At the PBEsol level, CdPd2Zr in Fm-3m shows a volume of 17.2 Å³ per atom. At the PBEsol level, Na2BrF in P4/mmm shows a volume of 20.6 Å³ per atom. According to HSE03, Mo10ScLa in I4/mmm has a volume of 16.8 Å³ per atom. According to optPBE-vdW, Ba2Br5 in Ibam (-1.5% biaxial strain in the (001) plane) has a volume of 32.9 Å³ per atom. At the r2SCAN level, AlPt2Sc3 in Immm shows a volume of 18.9 Å³ per atom. At the HSE06 level, BiCu3S4 in I-42m shows a volume of 20.4 Å³ per atom. According to rev-vdW-DF2, ordered Hf0.5Ti0.5SiS4 in I-4m2 has a volume of 20.0 Å³ per atom. According to PBEsol, CaMoO4 in Cmcm has a volume of 14.5 Å³ per atom. Experimentally, CaMoO4 (I41/a) has a volume of 12.99 Å³/atom (298 K, diffraction). At the HSE06 level, ordered OsAl0.5In0.5O4 in P-1 (remark: doubtful) shows a volume of 10.8 Å³ per atom. At the PBEsol level, Au2CdGeSe2Te2 in Fmm2 shows a volume of 28.2 Å³ per atom. At the MACE-MPA-0+D3(BJ) (machine-learned potential) level, ordered Sc0.5In0.25Ga0.25N in P3m1 (+1.6% uniaxial strain along [0001]) shows a volume of 13.9 Å³ per atom. At the PBEsol level, Al2Ag2La in I4/mmm (+3% uniaxial strain along [110]) shows a volume of 21.1 Å³ per atom. According to PBEsol, CaBa2Na3P2Sb in Amm2 has a volume of 27.6 Å³ per atom. According to PET-OMat-S (machine-learned potential), BaP3 in C2/m has a volume of 25.4 Å³ per atom. At the HISS level, In3CdBa in I-4m2 (-1% uniaxial strain along [100]) shows a volume of 29.0 Å³ per atom. According to TM, Co3Ru3MoTa in P4mm has a volume of 12.9 Å³ per atom. According to r²SCAN+SOC, Nb5Mo3 in Cmmm has a volume of 17.0 Å³ per atom. At the r2SCAN level, YGe3 in Cmcm (-1% uniaxial strain along [010]) shows a volume of 20.6 Å³ per atom. According to r2SCAN, Sr2CuN2 in I4/mmm has a volume of 18.2 Å³ per atom. At the WC level, RhZrLiGe in F-43m shows a volume of 14.9 Å³ per atom. According to r2SCAN, MgRh5 in R32 has a volume of 14.0 Å³ per atom. According to BEEF-vdW, kesterite-type ZnCu2GeTe4 (+0.5% biaxial strain in the (110) plane) has a volume of 29.1 Å³ per atom. At the HISS+SOC level, Pd2ScMg2 in C2/m (+1.6% uniaxial strain along [001]) (remark: doubtful: it relaxed to a cell whose proportions differ from the given one's by over 8%) shows a volume of 17.8 Å³ per atom. At the r²SCAN+D3(BJ) level, 3R-tungsten disulfide (+2.4% uniaxial strain along [1-100]) shows a volume of 18.2 Å³ per atom. Experimentally, unstrained WS2 (R3m) has a volume of 17.74 Å³/atom (diffraction). According to TM, W2Nb5 in R-3m has a volume of 17.2 Å³ per atom. At the r2SCAN level, BaGeAs2O8 in C2/m shows a volume of 14.0 Å³ per atom. At the PBEsol level, hafnium lead carbide in P6_3/mmc shows a volume of 17.6 Å³ per atom. At the PBEsol level, Pt5MgAs in P4/mmm shows a volume of 15.6 Å³ per atom. According to r2SCAN, Sc2Si2O7 in P21/c has a volume of 11.4 Å³ per atom. As measured, Sc2Si2O7 (C2/m) has a volume of 11.47 Å³/atom (diffraction). At the r2SCAN level, VAlNaO4 in I-4 shows a volume of 14.4 Å³ per atom. According to HSE06, ordered Rb2S0.5Se0.5 in P4/mmm (-1% biaxial strain in the (001) plane) has a volume of 40.9 Å³ per atom. According to PET-OMat-S (machine-learned potential), CsKHgTe in F-43m has a volume of 42.6 Å³ per atom.